Computed values

At the DFT-PBEsol level, Na2SrSe2 (space group P-3m1, #164) ((11-20) in-plane biaxial strain of -1%) shows a calculated direct gap E_g,dir of 2.371 eV.
At the DFT-PBE level, DyFe8Cd3 (space group R3m, #160) (remark: 4f levels left out) shows a calculated band gap on the k-point mesh, which may exceed the true gap (0 if below 0.1 eV) of 0.00 eV.
At the DFT (LDA) level, FePb2C6P6 (space group P-3, #147) (remark: doubtful: it includes the strain energy of another functional's geometry) shows an E_form of 1.13 eV per atom.
At the DFT-r2SCAN level, L12 VRh3 ((111) in-plane biaxial strain of +1.6%) shows an average volume per atom of 13.8 Å3/atom. In experiments on unstrained VRh3 (Pm-3m), the volume is 13.66 Å³/atom (diffraction).
According to DFT-PBEsol, Zr2TiNbSi4 (space group Pm, #6) has an E_form of -0.87 eV per atom.
At the GLLB-SC level, Ca2ZrSnS6 (space group P21/c) (+1.6% biaxial strain in the (001) plane) shows a hole effective mass (harmonic mean over directions) of 0.666 m_0.
According to DFT-PBEsol, HfPdRuGa (space group F-43m, #216) has an E_form of -0.63 eV per atom.
According to DFT-HSE06, Au2ZnSiS4 (space group Pc, #7) has a calculated direct gap E_g,dir of 3.183 eV.